| crystal | space group | system | method | remark | result | experiment |
|---|---|---|---|---|---|---|
| monoclinic AgO(001) | - | 5.4 Å thin film | PBE | - | work function 6.07 eV | - |
| trigonal ZrAsBr | #156 | 2D sheet, number of layers: 1 | PBE+D3(BJ) | doubtful | ionisation energy 6.04 eV | - |
| orthorhombic Mn2Ru3 | #71 | - | PET-OMat-S (machine-learned potential) | not the ground state | volume per atom 13.0 Å³/atom | - |
| orthorhombic KAuS(100) | #63 | 15.7 Å thin film | r²SCAN+D4 | - | ionisation energy 4.51 eV | - |
| B2 KCl | Pm-3m | (110) surface, 15.9 Å film | r²SCAN+D4 | - | E_vac − E_CBM 0.71 eV | KCl (Fm-3m): electron affinity = 0.4 eV |
| tetragonal Ni2TlS2(101) | #139 | 10.7 Å thin film | r2SCAN | - | near-Fermi-level density of states (DOS, window half-width ≈ 0.2 eV) 0.942 states/eV per atom | - |
| half-Heusler NiMnSb | #216 | - | PBE | - | net magnetization 1.33 μ_B/atom | saturation moment per atom = 1.283 μB |
| GaS | - | 2D sheet | PBE+D3 | - | ionisation energy 6.29 eV | - |
| beta-Si3N4 | - | carbon on the nitrogen site (CN) (site 1 of 2), on 1 of 24 sublattice sites | revPBE+D3 | doubtful: it includes the strain energy of another functional's geometry | substitution energy 3.55 eV | - |
| trigonal Ge5Si2C(11-20) | #156 | 7.5 Å thin film | PBEsol | - | ionisation energy 4.93 eV | - |
| trigonal KNa3Te2O6 | #147 | - | r2SCAN | - | harmonic mean of the directional hole effective masses 1.697 m_0 | - |
| rhombohedral Sn4C3Ge(11-20) | #160 | 9.4 Å thin film | PBE | - | mean nearest-neighbour distance 2.244 Å; separation of the film's two opposite outermost atomic planes 9.377 Å; separation of the closest pair of atoms 2.112 Å | - |
| tetragonal SrMgInAg | #139 | - | PBEsol | - | mass density 5.644 g/cc; mean nearest-neighbour distance 3.031 Å; unit-cell parameter a 4.913 Å; lattice parameter c 16.31 Å; mean nearest-neighbour (NN) distance of magnesium for a coordination number of 5 2.908 Å; mean nearest-neighbour (NN) distance of indium for a coordination number of 5 2.995 Å | - |
| CdI2-type GeI2 | - | 2D sheet, 2 layers thick | PBE | - | E_vac − E_CBM 3.76 eV | - |
| cubic LiCuTi4S8 | #216 | - | PBE | - | mass density 3.363 g/cc; mean nearest-neighbour distance 2.336 Å; unit-cell parameter a 10.08 Å; mean nearest-neighbour (NN) distance of lithium for a coordination number of 4 2.312 Å; mean nearest-neighbour (NN) distance of copper for a coordination number of 4 2.271 Å | - |
| corundum-type In2O3(0001) | - | 7.4 Å thin film | PBE+D3 | - | ionisation energy 6.59 eV | In2O3 (Ia-3): ionisation energy = 8.15 eV |
| rhombohedral Mg2GeSiO6 | #146 | neutral native germanium interstitial (Ge_i), 40-site supercell | PBE | - | max. displacement of host atoms 0.490 Å | - |
| rhombohedral NiRu(11-20) | #166 | 3.9 Å thin film | WC | - | calculated band gap 0.00 eV | - |
| tetragonal Nb5CrGa2 | #115 | - | vdW-DF | - | near-Fermi-level density of states (DOS, window half-width ≈ 0.4 eV) 1.086 states/eV per atom; spin polarization near the Fermi level -16.57 %; largest atomic spin magnetic moment 1.677 μ_B | - |
| monoclinic SnGeSb4Te8 | #8 | 2D sheet, 2 layers thick | rVV10 | - | mean nearest-neighbour distance 3.028 Å; thickness excluding van der Waals radii 25.62 Å; mean spacing of neighbouring layers 14.21 Å | - |
| monoclinic Pt3S2Se4 | #12 | 2D sheet, number of layers: 1 | PBE0 | - | E_vac − E_CBM 3.90 eV | - |
| rhombohedral InAlAs2 | #160 | neutral aluminum monovacancy (VAl) (site 1 of 2), 32-site supercell | RPBE | - | calculated largest spacing between adjacent energy levels near the Fermi level 0.492 eV; calculated E_LUMO − E_HOMO 0.000 eV | - |
| rhombohedral Co3PdSi4 | #146 | - | PBEsol | doubtful | near-Fermi-level density of states (DOS, window half-width ≈ 0.4 eV) 0.354 states/eV per atom | - |
| trigonal Hf3SnSe8 | #164 | 2D sheet, number of layers: 1 | PBEsol | - | near-Fermi-level density of states (DOS, window half-width ≈ 0.2 eV) 0.138 states/eV per atom | - |
| MgAl2 | Cmmm | - | LDA | - | calculated band gap 0.00 eV | - |
| TaMoS4 | - | neutral Ta-on-Mo antisite in a sheet, 36-atom cell | optB88-vdW | - | work function 6.13 eV | - |
| Nb2WMo2 | Fmm2 | (010) surface, 6.8 Å film | PBEsol | doubtful: it includes the strain energy of another functional's geometry | surface formation energy 3.16 J/m² | - |
| trigonal SrCeO3 | #156 | neutral interstitial copper (Cu_i), -1.5% biaxial strain in the (0001) plane of the ordered structure, 45-atom supercell | PBE | - | max. displacement of host atoms 0.243 Å | - |
| rhombohedral AlBiFe2O6 | #146 | lead on the bismuth site (PbBi), on 1 of 4 sublattice sites | PBEsol | - | net spin magnetic moment per cell 3 μ_B; largest atomic spin magnetic moment 3.648 μ_B | - |
| tetragonal SbSe3(100) | #123 | 11.6 Å thin film | r2SCAN | - | work function 4.88 eV | - |
| trigonal InAl2P2As(11-20) | #156 | 6.0 Å thin film | PBEsol | - | calculated band gap 0.43 eV | - |
| tetragonal CoAl | #123 | indium on the aluminum site (InAl), -2% (001) epitaxial strain, dopant fraction 1/16 | PBE | - | spin polarization near the Fermi level 6.13 %; net spin magnetic moment per cell 1.514 μ_B; largest atomic spin magnetic moment 0.115 μ_B | - |